First-principles data

ZrNi6Si6 (space group P6/mmm), +0.75% uniaxial strain along [0001] | GFN1-xTB (tight binding) | average volume per atom 14.2 Å³/atom
ZB InAs | PBE | average volume per atom 29.8 Å³/atom; vs experiment: volume = 27.79 Å³/atom (diffraction)
In4Al3P7 (space group R3m) | PBE | average volume per atom 23.9 Å³/atom
hexagonal FeGe (space group P6/mmm) | r2SCAN (remark: doubtful) | average volume per atom 14.8 Å³/atom; vs experiment: FeGe (P213): volume = 12.89 Å³/atom (diffraction)
Pd2TeSeS2 (space group Pc) | PBEsol (remark: doubtful: it relaxed to a cell whose proportions differ from the given one's by over 8%) | average volume per atom 21.1 Å³/atom
hexagonal close-packed Y | r2SCAN | average volume per atom 33.5 Å³/atom; vs experiment: volume = 33.01 Å³/atom (diffraction)
In2PAs (space group Cm), +1% uniaxial strain along [100] | GFN1-xTB (tight binding) | average volume per atom 27.3 Å³/atom
HfZrMo4N6 (space group P312), +1% biaxial strain in the (0001) plane | PBEsol | average volume per atom 10.6 Å³/atom
TaNbP2 (space group C2) | r2SCAN | average volume per atom 15.8 Å³/atom
Cd5S4Se (space group I-4m2) | PBEsol | average volume per atom 25.5 Å³/atom
SCl (space group Aea2) | r2SCAN+D3(BJ) | average volume per atom 26.8 Å³/atom
Ga5N4As (space group I-4m2) | AM05 | average volume per atom 13.4 Å³/atom
Cu2CdSnTe2S2 (space group Fmm2), +3% biaxial strain in the (001) plane | r2SCAN | average volume per atom 26.0 Å³/atom
TiTaO4 (space group Cmmm) | PBE | average volume per atom 11.5 Å³/atom
Rb2K3Cl5 (space group C2/m), -1.2% biaxial strain in the (010) plane | SevenNet-0 (machine-learned potential) | average volume per atom 29.5 Å³/atom
ZrSiO4 (space group P4/mmm) | PBE+D3(BJ)-ATM | average volume per atom 9.6 Å³/atom; vs experiment: ZrSiO4 (I41/amd): volume = 10.91 Å³/atom (diffraction)
gamma-Si3N4, -1.2% biaxial strain in the (001) plane | GFN1-xTB (tight binding) | average volume per atom 8.9 Å³/atom; vs experiment: unstrained Si3N4 (P63/m): volume = 10.42 Å³/atom (diffraction)
AgAuCl2 (space group R-3m) | PBEsol | average volume per atom 20.2 Å³/atom
SnHgSe2 (space group Cm), +0.5% biaxial strain in the (001) plane | PBE+D3(BJ) | average volume per atom 26.3 Å³/atom
Al3PAs2 (space group P3m1) | r2SCAN | average volume per atom 22.1 Å³/atom
rock-salt InN (space group Fm-3m) | LAK | average volume per atom 13.0 Å³/atom; vs experiment: InN (P63mc): volume = 15.39 Å³/atom (diffraction)
6H-SiC (space group P63mc), -1.2% biaxial strain in the (11-20) plane | PET-OMat-S (machine-learned potential) | average volume per atom 10.3 Å³/atom; vs experiment: unstrained SiC (6-layer polytype, P63mc): volume = 10.36 Å³/atom (diffraction)
GeSiO4 (space group C2), -1% uniaxial strain along [001] | PBEsol | average volume per atom 15.7 Å³/atom
Bi4Sn (space group I4/mmm) | PET-OMAD-S (machine-learned potential) | average volume per atom 29.3 Å³/atom